Task: estimate the DFT (r2SCAN) result for SnSi2 in P6/mmm, #191.
Answer: theoretical bandgap 0.00 eV

Q: What does DFT (PBEsol) give for Zr4TaC5 in I4/mmm, #139 (+0.8% [100] uniaxial strain)?
A: The volume is 12.4 Å³ per atom.

Task: estimate the DFT (PBEsol) result for RuSi in Pm-3m, #221 (lattice parameters set to CoSi values).
Answer: average nearest-neighbor distance ⟨dNN⟩ 2.381 angstrom and mean Ru-site bond distance (CN = 8) 2.381 angstrom

Task: estimate the PET-MAD-S 1.6+D3(BJ) (machine-learned potential) result for Pb2HfTiO6 in Fm-3m, #225 (biaxial ε∥ = -1.5%, (001) plane).
Answer: volume 12.7 Å³ per atom

Task: estimate the HSE06@PBE result for RbAu3S2 in C2/m, #12.
Answer: theoretical bandgap 2.19 eV

Task: estimate the PET-OMat-S (machine-learned potential) result for InNbC2 in P63mc (-1.2% biaxial strain in the (11-20) plane).
Answer: strain-induced change in total energy 2.595 meV atom⁻¹ and mean in-plane stress σ∥ (positive = tensile) -2.230 GPa

Task: estimate the r2SCAN+D3(BJ) result for NbWMo2S8 in Imm2 (+1% biaxial strain in the (010) plane).
Answer: d_max from S to its first coordination shell 2.466 angstrom and (010) out-of-plane strain -0.297 %

Q: What does PBE+D3(BJ) give for Sn2S3Te in P3m1, #156 (biaxial ε∥ = -1.2%, (0001) plane)?
A: The density of states within about 0.4 eV of the Fermi energy is 0.284 states/eV per atom, the strain-induced change in total energy is 2.567 meV atom⁻¹ and the mean in-plane stress σ∥ (positive = tensile) is -1.409 GPa.

Experimentally, BeCl2 (Ibam) has a volume of 22.58 Å³/atom (diffraction).
Task: estimate the PBEsol+D3(BJ) result for α-BeCl2 in Ibam, #72 (remark: doubtful: it relaxed to a cell whose proportions differ from the given one's by over 8%).
Answer: volume 19.6 Å³ per atom

Q: What does DFT (PBE) give for BaCd2Sb2 in P-3m1, #164?
A: The ΔHf is -0.55 eV/atom.

Task: estimate the vdW-DF-C09 result for LiCu2 in I4/mmm.
Answer: density of states within about 0.2 eV of the Fermi energy 0.313 states/eV per atom

Q: What does DFT (PBEsol) give for TaNbAl6 in C2/m, #12 (C2/m atomic arrangement with 50% mixed pairs)?
A: The density of states within about 0.4 eV of the Fermi energy is 0.165 states/eV per atom.

Experimentally, SrS (Fm-3m) has a static permittivity of 9.4.
Q: What does DFT (LDA) give for rock-salt SrS in Fm-3m, #225?
A: The static k value is 11.2.

Task: estimate the DFT (PBEsol) result for calcite-type ZnCO3 (+1.5% [1-100] uniaxial strain).
Answer: strain-induced change in total energy 1.126 meV atom⁻¹ and axial stress under uniaxial loading (tensile positive) 2.767 GPa

Task: estimate the GLLB-SC result for ZnGaAlO4 in Imma, #74 (remark: doubtful).
Answer: directional harmonic mean hole mass ⟨1/mh*⟩⁻¹ 1.597 m0

Experiment gives unstrained ZnMn2O4 (I41/amd) a volume of 10.80 Å³/atom (diffraction).
Task: estimate the PET-OMat-S (machine-learned potential) result for ZnMn2O4 in Imma (+0.5% biaxial strain in the (001) plane).
Answer: volume 11.4 Å³ per atom